| compound | symmetry | method | B0 [GPa] | experiment |
|---|---|---|---|---|
| In3 Pt12 Ti1 | P4/mmm | DFT-r2SCAN | 227 | - |
| Co1 Ge6 Sc2 | C2/m | DFT-r2SCAN | 105 | - |
| Ac2 Ba1 Ge1 S3 Th1 | P4/mmm | DFT-r2SCAN | 69 | - |
| Al2 Si4 W3 | C2 | DFT-r2SCAN | 215 | - |
| RaSi5PN9 | Cm | DFT-r2SCAN | 189 | - |
| normal spinel magnesium aluminium oxide | - | DFT-r2SCAN | 204 | bulk modulus = 190.8 GPa (cubic spinel, 300 K, high-pressure synchrotron powder XRD) |
| Al6 Li1 Nb1 Pd16 Zn8 | Fm-3m | DFT-r2SCAN | 160 | - |
| Bi1 La1 Pb6 | Fm-3m | DFT-r2SCAN | 47 | - |
| LiFePO4 (lithium ferrophosphate) | Pnma | r2SCAN+U | 100 | bulk modulus = 106 GPa (olivine, powder, equation of state) |
| Cs2PbSnTe4 | P-1 | r2SCAN+rVV10 | 11 | - |
| As1 Ge2 Tc3 | Pnma | r2SCAN+rVV10 | 210 | - |
| Ti2Mo3N6 | P63/mcm | DFT-r2SCAN | 283 | - |
| AlTaO4 (aluminum orthotantalate) | Cmmm | DFT-r2SCAN | 238 | - |
| Al1 Mo1 O3 | R-3 | r2SCAN+U | 225 | - |
| O3 Pt1 Sr2 | Ama2 | r2SCAN+rVV10 | 102 | - |
| Al2 B1 Mn3 | P4_132 | DFT-r2SCAN | 86 | - |